{"compound": "tetragonal Nb2NiLaO7Cl", "space_group": "P4/mmm", "method": "DFT (PBEsol)", "remark": "doubtful", "atomic volume [Å^3/atom]": 14.3}
{"compound": "Fe3Ni5", "space_group": "R-3m", "method": "DFT (PBEsol)", "atomic volume [Å^3/atom]": 10.7}
{"compound": "ZrSiS", "space_group": "P4/nmm", "system": "-3% biaxial strain in the (110) plane", "method": "WC", "atomic volume [Å^3/atom]": 15.8, "experiment": "unstrained ZrSiS (P4/nmm): volume 16.95 Å³/atom (diffraction)"}
{"compound": "rhombohedral graphite (C)", "space_group": "R-3m", "method": "vdW-DF2", "atomic volume [Å^3/atom]": 9.3, "experiment": "volume 8.74 Å³/atom (diffraction)"}
{"compound": "orthorhombic HfSrO3", "space_group": "Cmcm", "system": "+2% [100] uniaxial strain", "method": "r2SCAN meta-GGA", "atomic volume [Å^3/atom]": 21.2}
{"compound": "monoclinic AlYN2", "space_group": "C2/m", "method": "SevenNet-l3i5+D3(BJ) (machine-learned potential)", "atomic volume [Å^3/atom]": 11.7}
{"compound": "cubic HgBe3Se4", "space_group": "P-43m", "method": "DFT (PBEsol)", "atomic volume [Å^3/atom]": 19.6}
{"compound": "rhombohedral Ir4As4TeS3", "space_group": "R3", "method": "r2SCAN meta-GGA", "atomic volume [Å^3/atom]": 17.4}
{"compound": "orthorhombic Ga4BaO7", "space_group": "Pmn2_1", "method": "r2SCAN meta-GGA", "atomic volume [Å^3/atom]": 14.3}
{"compound": "tetragonal Rh2TiSc", "space_group": "P4/mmm", "method": "r2SCAN meta-GGA", "atomic volume [Å^3/atom]": 15.8}
{"compound": "orthorhombic BeSiSb2", "space_group": "Amm2", "method": "DFT (PBEsol)", "atomic volume [Å^3/atom]": 24.3}
{"compound": "C18H8N4O2", "space_group": "C2/m", "system": "at 1 GPa", "method": "DFT-LDA", "atomic volume [Å^3/atom]": 8.6, "experiment": "C18H8N4O2 (C2/m) at ambient pressure: volume 10.04 Å³/atom (296 K, diffraction)"}
{"compound": "C6H12N2PdS4", "space_group": "P-1", "system": "-1% biaxial strain in the (100) plane", "method": "r2SCAN+D3(BJ)", "atomic volume [Å^3/atom]": 10.8}
{"compound": "Sc8Fe3RuPd4", "space_group": "I4/mmm", "method": "r2SCAN meta-GGA", "atomic volume [Å^3/atom]": 16.5}
{"compound": "Co3NiGa2", "space_group": "P-3m1", "method": "r2SCAN meta-GGA", "atomic volume [Å^3/atom]": 11.3}
{"compound": "cubic La6C2BiSb", "space_group": "Fm-3m", "method": "DFT (PBEsol)", "atomic volume [Å^3/atom]": 27.1}
{"compound": "orthorhombic Co5Cr", "space_group": "Cmmm", "method": "DFT (PBEsol)", "remark": "doubtful", "atomic volume [Å^3/atom]": 10.4}
{"compound": "trigonal Al6Cu3Ag", "space_group": "P3m1", "method": "r2SCAN meta-GGA", "atomic volume [Å^3/atom]": 15.3}
{"compound": "rhombohedral AlB4P3As2", "space_group": "R3m", "method": "PET-MAD-S 1.6 (machine-learned potential)", "atomic volume [Å^3/atom]": 14.0}
{"compound": "orthorhombic Cu3Pt6WMo2", "space_group": "Cmmm", "system": "(001) plane strained biaxially by -1%", "method": "PET-OMat-S (machine-learned potential)", "atomic volume [Å^3/atom]": 14.5}
{"compound": "zinc-blende BeTe", "system": "+1.2% [110] uniaxial strain", "method": "HSE06 hybrid DFT", "atomic volume [Å^3/atom]": 22.5}
{"compound": "Sn3Te4", "space_group": "R-3m", "method": "DFT-LDA", "atomic volume [Å^3/atom]": 30.9}
{"compound": "triclinic CdZn3Si4As6Sb2", "space_group": "P1", "method": "r2SCAN meta-GGA", "atomic volume [Å^3/atom]": 23.6}
{"compound": "orthorhombic Al4GaY2Si", "space_group": "Amm2", "method": "DFT (PBEsol)", "atomic volume [Å^3/atom]": 18.5}